DFT results

C [Fd-3m] by LDA -> volume per atom 5.5 Å³/atom [experimental value: volume = 5.67 Å³/atom (323 K, diffraction)]
rutile ZnF2 [P42/mnm], +2.25% shear strain between [001] and [100] by PBE -> strain energy 0.625 meV atom⁻¹, shear stress 0.714 GPa
Ge$_{3}$Sn$_{3}$N$_{8}$ [#174] by PBE -> volume per atom 14.7 Å³/atom
Al$_{5}$P$_{4}$As [#160] by SevenNet-l3i5+D3(BJ) (machine-learned potential) -> lowest Γ-point phonon frequency excluding acoustic modes (imaginary reported as negative) 60.01 cm^-1
wurtzite ZnSe [P63mc] by PBEsol+D3 -> theoretical band gap 1.54 eV [experimental value: band gap = 2.8 eV (wurtzite, 300 K, direct)]
Si$_{4}$CGe$_{3}$ [#38], -0.8% uniaxial strain along [010] by PBE+D3(BJ) (remark: doubtful) -> density of states N(E) averaged over approximately E$_{F}$ ± 0.2 eV 0.108 states/eV per atom
GaInN$_{2}$ [#31], Pm order with 50% unlike pairs by PBE+D4 (remark: doubtful: it includes the strain energy of another functional's geometry) -> configurational energy (P3m1 ordering taken as zero) -29.03 meV atom⁻¹
RuIr$_{2}$Co$_{3}$ [#156] by PBE -> calculated density 14.27 g/cm3, average nearest-neighbor distance 2.535 Å, unit-cell parameter a 2.674 Å, lattice parameter c 12.45 Å, mean distance d$_{avg}$ of the 12 nearest atoms from the Ir site 2.688 Å
Fe$_{3}$SO$_{6}$ [#146], at 15 GPa by LDA (remark: doubtful: the smearing may have much effect on the result) -> net spin moment 0.42 Bohr magnetons per atom
lithium calcium germanate [#121], -0.5% biaxial strain in the (001) plane by PBE -> theoretical band gap 4.19 eV
LiInCl$_{4}$, two-dimensional crystal by PBE -> lowest Γ-point phonon frequency excluding acoustic modes (imaginary reported as negative) 87.99 cm^-1
BiAsSeTe$_{2}$ [#160] by LDA -> lowest Γ-point phonon frequency excluding acoustic modes (imaginary reported as negative) 50.03 cm^-1
Ga$_{3}$AlO$_{6}$ [#8], +2% uniaxial strain along [010] by PBEsol -> unit-cell parameter a 12.07 Å, length of lattice vector b 3.085 Å, lattice parameter c 5.769 Å, calculated density 5.287 g/cm3, average nearest-neighbor distance 1.839 Å, shortest Al–X distance (X in the first shell) 1.781 Å
HgBe3S3Se [P3m1] by PBE -> B$_{0}$ 72 GPa
Ti2CN [P4/mmm] by GFN1-xTB (tight binding) -> lowest Γ-point phonon frequency excluding acoustic modes (imaginary reported as negative) 225.8 cm^-1
BaPbRu$_{2}$O$_{6}$ [#44] by TPSS -> net spin moment 0.40 Bohr magnetons per atom
alpha-bismuth triborate, -2.4% uniaxial strain along [001] by PBEsol -> unit-cell parameter a 7.099 Å, lattice parameter c 6.406 Å, calculated density 4.976 g/cm3, average nearest-neighbor distance 1.451 Å, shortest Bi–X distance (X in the first shell) 2.132 Å, longest Bi–neighbour distance in the first coordination sphere 2.595 Å [experimental value: BiB3O6 (monoclinic, C2): a = 7.116, b = 4.993, c = 6.508 Å (crystal structure from earlier work, on the paper's own axes); unstrained BiB3O6 (C2): density = 4.9 g/cm³]
Sr2LaFeO6 [R-3] by PBEsol+U -> net spin moment 0.30 Bohr magnetons per atom
alpha-lithium metaborate, at 4 GPa by PBEsol (remark: without LO-TO splitting) -> highest Γ-point phonon frequency 1471 cm^-1
wurtzite SiGe by HSE06 -> theoretical direct gap E$_{g}$,dir 1.192 eV
Al3V3As8 [R3] by PBEsol -> calculated density 4.062 g/cm3, average nearest-neighbor distance 2.445 Å, unit-cell parameter a 12.28 Å, lattice parameter c 7.821 Å, mean distance d$_{avg}$ of the 3 nearest atoms from the As site 2.467 Å
wurtzite indium nitride [#186], -2.25% biaxial strain in the (0001) plane, other dimensions held by GFN1-xTB (tight binding) -> strain energy 10.10 meV atom⁻¹, mean in-plane normal stress in the tension-positive convention -4.359 GPa
cubic potassium niobate, +2.25% biaxial strain in the (001) plane by AM05 -> volume per atom 13.2 Å³/atom [experimental value: unstrained KNbO3 (P4mm): volume = 12.98 Å³/atom (diffraction)]
wüstite (iron(II) oxide), +1% biaxial strain in the (001) plane by PET-OMat-S (machine-learned potential) -> volume per atom 10.5 Å³/atom [experimental value: unstrained FeO (Fm-3m): volume = 10.12 Å³/atom (298 K, diffraction)]